We ran Stillinger-Weber (force field) on Hg3Zn3S4Te2 (Cm) and found that its V/N is 25 Å3/atom.

When Rh3PtAl4 (Pmmm) is calculated with HSE12s, the V/N is 13 Å3/atom.

We ran LDA on AlGa3N4 (I-42m) and found that its V/N is 11 Å3/atom.

When VFe5 (P2/m) is calculated with PBEsol (remark: doubtful), the V/N is 11 Å3/atom.

We ran PBEsol on KNa2Cu3P2 (R-3m) and found that its V/N is 19 Å3/atom.

We ran LDA on Sn2Pb2SSe2Te (Pmm2) and found that its V/N is 27 Å3/atom.

We ran rSCAN on wurtzite gallium monophosphide and found that its V/N is 21 Å3/atom. Experiment gives GaP (F-43m) a volume of 20.24 Å³/atom (diffraction).

When Sr2SSe (R3m) is calculated with PET-OMAD-S (machine-learned potential), the V/N is 28 Å3/atom.